Simulation summary

ZnMoO4 (P21/c); r²SCAN; cell volume per atom: 26.1 Å³ per atom; vs experiment: ZnMoO4 (P-1): volume 14.27 Å³/atom (diffraction)